First-principles data

Q: What does DFT-r2SCAN give for TiTa₂B₄ (titanium tantalum boride) (space group #71)?
A: The volume is 10 Å³/atom.

Task: estimate the DFT-PBEsol result for PdPt₂Pb₂ intermetallic (space group #166).
Answer: volume 21 Å³/atom

Q: What does DFT-r2SCAN give for CuSe₂ (copper selenide) (space group #58)?
A: The volume is 20 Å³/atom.
Experimentally, it has a volume of 20.40 Å³/atom (diffraction).

Task: estimate the DFT-PBEsol result for C₂GeSi₄Sn₅ (space group #8).
Answer: volume 22 Å³/atom

Task: estimate the DFT-PBEsol result for Hf₂WB₂ (hafnium tungsten boride) (space group #127).
Answer: volume 13 Å³/atom

Task: estimate the MS1 result for AsIn₄PSb₂ (space group #25) (pressurized to 3 GPa).
Answer: volume 29 Å³/atom

Task: estimate the r2SCAN+rVV10 result for V4Ni (space group C2/m) (-3% biaxial strain in the (001) plane).
Answer: volume 12 Å³/atom

Q: What does DFT-r2SCAN give for Mg₃Mn₃Se₄Te₂ (space group #156) (remark: not the ground state)?
A: The volume is 28 Å³/atom.

Task: estimate the r2SCAN+SOC result for CaLaPdZn₂ intermetallic (space group #44) ((100)-plane biaxial strain: +2.4%).
Answer: volume 23 Å³/atom

Task: estimate the HSE06+D3(BJ) result for S₃SeSn₂ (space group #164).
Answer: volume 23 Å³/atom

Task: estimate the OFR2 result for SrMgAg₂Zn₂ intermetallic (space group #164).
Answer: volume 21 Å³/atom

Q: What does MACE-MPA-0 (machine-learned potential) give for BGa₃NP₃ (space group #8)?
A: The volume is 16 Å³/atom.

Task: estimate the mBEEF result for VPd₂Zn intermetallic (space group #123).
Answer: volume 14 Å³/atom

Task: estimate the DFT-PBEsol result for In₅Al₃As₈ (indium aluminum arsenide) (space group #160).
Answer: volume 26 Å³/atom

Q: What does r2SCAN+SOC give for Rb₂PdF₅ (rubidium palladium fluoride) (space group #123) ((100)-plane biaxial strain: +1.2%)?
A: The volume is 20 Å³/atom.

Task: estimate the PET-MAD-S 1.6 (machine-learned potential) result for AlBP₂ (space group #115).
Answer: volume 16 Å³/atom

Task: estimate the SevenNet-l3i5+D3(BJ) (machine-learned potential) result for HfMoWO8 (space group P3m1).
Answer: volume 16 Å³/atom

Q: What does HISS give for Zr₆Ti₄AgAu intermetallic (space group #139)?
A: The volume is 20 Å³/atom.

Task: estimate the DFT (LDA) result for AlAsGa₂InP₃ (space group #8).
Answer: volume 21 Å³/atom

Task: estimate the HSE12 result for Nb₂Pd intermetallic (space group #140).
Answer: volume 17 Å³/atom

Q: What does DFT-PBEsol give for BaIn₂O₄ (barium indium oxide) (space group #227) (pressurized to 4.5 GPa)?
A: The volume is 15 Å³/atom.
In the lab, BaIn2O4 (P21/c) at ambient pressure shows a volume of 14.68 Å³/atom (diffraction).

Task: estimate the SevenNet-0 (machine-learned potential) result for As₂BaHfO₈ (space group #12).
Answer: volume 17 Å³/atom

Q: What does DFT-HSE06 give for PtCu2Zn3 (space group P4/mmm)?
A: The volume is 13 Å³/atom.

Q: What does DFT-PBEsol give for Hf5GaN4 (space group I4/m) (at 6 GPa)?
A: The volume is 13 Å³/atom.